Task: estimate the PBEsol result for Sr2ScNbO6 [P4/mmm, #123].
Answer: volume 13 Å³/atom

Q: What does PET-OMAD-S (machine-learned potential) give for Sr2CdAlBi4 [I-4m2]?
A: The elastic constant C44 is 20.92 GPa.

Q: What does PBEsol give for In5AlP6 [P-4m2, #115] (P = 3 GPa)?
A: The volume is 24 Å³/atom.

Task: estimate the AM05 result for platinum [Fm-3m, #225].
Answer: density of states within about 0.2 eV of the Fermi level 1.771 states/eV per atom, mean Fermi velocity 4.342 10⁵ m/s, Drude plasma energy (mean over directions) 8.950 eV and resistivity times mean free path, ρλ (mean over directions) 3.427 10⁻¹⁶ Ω m²
In the lab, it shows a plasma energy of 5.15 eV (Drude fit by eye to infrared optical constants).

Task: estimate the MACE-MPA-0 (machine-learned potential) result for NaCa2Sb3O10 [P4/mmm, #123].
Answer: volume 14 Å³/atom

Task: estimate the PBE result for RbTaO3 [Pm-3m].
Answer: volume 13 Å³/atom
In experiments on RbTaO3 (C2/m), the volume is 16.53 Å³/atom (diffraction).

Task: estimate the r2SCAN result for Pa3Sb4 [I-43d, #220] (-1% [110] uniaxial strain).
Answer: density 10.29 g/cm³, mean distance to the nearest neighbour 3.110 Å, shortest distance from Sb to its first shell of neighbours 3.104 Å, longest distance from Sb to its first shell of neighbours 3.452 Å and mean transverse strain 0.302 %

Task: estimate the WC result for BaSrZr2O6 [Fm-3m].
Answer: mean electron mass 0.47 m_e

Task: estimate the WC result for half-Heusler TaFeSb [F-43m, #216].
Answer: energy of formation -0.3 eV/atom

Q: What does PBEsol give for barium sulphate [Cmcm, #63]?
A: The shear modulus (Hill average) is 17.13 GPa, the Young's modulus (Hill average) is 46.01 GPa, the Poisson's ratio (Hill average) is 0.343, the longitudinal speed of sound in a polycrystal is 4.293 km/s and the transverse speed of sound in a polycrystal is 2.100 km/s.
As measured, BaSO4 (barite, Pnma) has a shear modulus of 22.3 GPa, a Young's modulus of 57.8 GPa (polycrystal, natural massive barite), a Poisson's ratio of 0.32, a longitudinal speed of sound of 4.49 km/s (isotropic polycrystalline average) and a transverse speed of sound of 2.27 km/s.

Task: estimate the PBEsol result for B3AlN4 [P3m1, #156].
Answer: density 3.426 g/cm³, mean distance to the nearest neighbour 1.584 Å, lattice constant a 2.689 Å, lattice constant c 8.932 Å and mean distance from the B site to its 4 nearest neighbours 1.617 Å

Task: estimate the PBEsol result for BST 50/50 [Amm2, #38] (biaxially strained by +2.4% in the (001) plane).
Answer: lowest optical phonon at the zone centre (negative if imaginary) -201.6 cm⁻¹

Q: What does vdW-DF-C09 give for C49-titanium disilicide?
A: The density of states within about 0.2 eV of the Fermi level is 0.267 states/eV per atom.

Task: estimate the PBEsol result for Mg3CdZn2O6 [P3m1, #156] (P = 7.5 GPa).
Answer: mean electron mass 0.32 m_e

Q: What does SCAN give for Pt2GeSi [Pmn2_1, #31]?
A: The density of states within about 0.2 eV of the Fermi level is 0.220 states/eV per atom.

Q: What does GLLB-SC give for B12PbSn [P4/mmm, #123] (remark: doubtful)?
A: The mean electron mass is 0.27 m_e.

Q: What does PBEsol give for Cr4MoCAs4 [P3m1, #156]?
A: The density of states within about 0.2 eV of the Fermi level is 0.709 states/eV per atom.

Task: estimate the BLYP result for a sheet of V2GeO2 (remark: doubtful).
Answer: work function 4.8 eV

Q: What does TASK give for Cd2HgSeTe2 [I-4m2]?
A: The mean electron mass is 0.09 m_e.

Q: What does PBE give for Pt3Pd2Ni3Si4 [Pm, #6] (+1.5% [001] uniaxial strain)?
A: The longest distance from Si to its first shell of neighbours is 2.788 Å and the mean transverse strain is -0.543 %.

Q: What does PBE+U give for Ag2NiCr3O8 [R-3m, #166]?
A: The lattice constant a is 6.099 Å and the lattice constant c is 15.34 Å.

Task: estimate the LDA result for Ca2LaCP [P4mm, #99] (P = 4 GPa).
Answer: density of states within about 0.2 eV of the Fermi level 0.282 states/eV per atom

Q: What does PBE give for WAg [Pm-3m]?
A: The lattice constant a is 3.214 Å, the density is 14.59 g/cm³, the mean distance to the nearest neighbour is 2.783 Å, the shortest distance from W to its first shell of neighbours is 2.783 Å and the longest distance from W to its first shell of neighbours is 2.783 Å.

Task: estimate the rev-vdW-DF2 result for Sn3Pb3C4Ge2 [P3m1, #156].
Answer: energy of formation 1.0 eV/atom

Task: estimate the PBEsol result for SnGeSi4N8 [Pm, #6].
Answer: mean electron mass 0.42 m_e

Q: What does PBEsol give for TiVSi2 [Immm, #71] (+3% [001] uniaxial strain)?
A: The lattice constant a is 3.369 Å, the lattice constant b is 4.168 Å, the lattice constant c is 7.660 Å, the density is 4.786 g/cm³, the mean distance to the nearest neighbour is 2.542 Å and the shortest distance from Ti to its first shell of neighbours is 2.566 Å.

Q: What does r2SCAN give for Mn2CoNiGe2 [P-6m2, #187] (biaxially strained by -1.5% in the (0001) plane)?
A: The net moment is 1.3 μB/atom.

Task: estimate the PBEsol result for an isolated sheet of platinum(IV) selenide (+1% in-plane uniaxial strain perpendicular to the shortest lattice vector).
Answer: mean distance to the nearest neighbour 2.500 Å, height between the outermost atoms 2.578 Å, shortest distance from Pt to its first shell of neighbours 2.500 Å, longest distance from Pt to its first shell of neighbours 2.506 Å and transverse strain in the plane -0.273 %

Q: What does PBEsol give for Al3GaO6 [Cm, #8] (biaxially strained by -1.5% in the (010) plane)?
A: The longest distance from Ga to its first shell of neighbours is 2.051 Å and the strain normal to the (010) plane is 0.841 %.

Task: estimate the PBE result for an isolated sheet of WMoO6 (uniaxially strained by +1.5% along a shortest lattice vector) (remark: doubtful).
Answer: electron affinity 6.9 eV

Task: estimate the PBEsol result for Al4Sb3P [P-43m, #215].
Answer: energy of formation -0.2 eV/atom

Task: estimate the EAM (force field) result for PdNi [P-6m2, #187].
Answer: lowest optical phonon at the zone centre (negative if imaginary) 98.70 cm⁻¹